Computed values

Ti2Co3Ge (space group No. 194) by HISS -> calculated energy band gap 0.00 eV
MnFe3CoNi (space group No. 99), (110) slab, 3.5 Å thick layer by r2SCAN -> calculated energy band gap 0.00 eV
Ag2Cu (space group No. 69), (110) slab, 7.6 Å thick layer by PBEsol -> calculated energy band gap 0.00 eV
Pd5Cu4 (space group No. 139), (110) slab, 11.4 Å thick layer by PBEsol+DMFT -> calculated energy band gap 0.00 eV
PtNi2, (001) film, about 11 Å thick, with Cu for the outermost Ni by HSE06 -> calculated energy band gap 0.00 eV
Ag2In3Sn2 (space group No. 12), (100) slab, 8.3 Å thick layer by LDA -> calculated energy band gap 0.00 eV
HgZn3S2Te2 (space group Cm) by HSE06 -> calculated energy band gap 0.20 eV
MgZn2O3 (space group No. 164), (10-10) slab, 5.2 Å thick layer by HSE12s -> calculated energy band gap 1.57 eV [experimental value: MgZn2O3 (alloy, P63mc): band gap = 3.99 eV (film, optical transmission)]
TaIrO4 (space group C2/m), (100) surface, 11.9 Å film by HSE06 -> calculated energy band gap 2.56 eV
LaPdSb2 (space group No. 129), (100) slab, 8.9 Å thick layer by HSE06 -> calculated energy band gap 0.00 eV
PbCd3SeS3 (space group No. 8) by DD-r2SCANH -> calculated energy band gap 2.46 eV
Hf5TiN5 (space group No. 12), (100) slab, 4.7 Å thick layer by PBEsol+DMFT -> calculated energy band gap 0.00 eV
Y3PTe2 (space group No. 164), (10-10) slab, 14.3 Å thick layer by AM05 -> calculated energy band gap 0.00 eV
MgLa3Y2 (space group No. 123), (110) slab, 10.3 Å thick layer by TASK -> calculated energy band gap 0.00 eV
Sc5S2 (space group C2/c), (001) surface, 12.4 Å film by HSE06 -> calculated energy band gap 0.00 eV
BeCdSe2 (space group Pmc21), (010) surface, 13.9 Å film by HSE06 -> calculated energy band gap 2.66 eV
Rh2MoO6 (space group No. 136), (001) slab, 13.5 Å thick layer by PBEsol -> calculated energy band gap 0.00 eV
HfTa5Mo4 (space group P4/mmm), (110) surface, 4.5 Å film by HSE12 -> calculated energy band gap 0.00 eV
Mo2VReTe8 (space group No. 44) by HSE06 -> calculated energy band gap 0.91 eV
Hf5Mn4Ru (space group No. 123), (110) slab, 6.7 Å thick layer by r2SCAN -> calculated energy band gap 0.00 eV
Cd2SnSe3S (space group Cm) by MS2 -> calculated energy band gap 1.60 eV
Ca2Mg3Ag (space group No. 194), (10-10) slab, 5.3 Å thick layer by PBEsol -> calculated energy band gap 0.00 eV
TiRh3, (111)-oriented slab, approximately 13 Å thick by rVV10 -> calculated energy band gap 0.00 eV
Ba2LaTaO6 (space group No. 12) by HSE06 -> calculated energy band gap 5.10 eV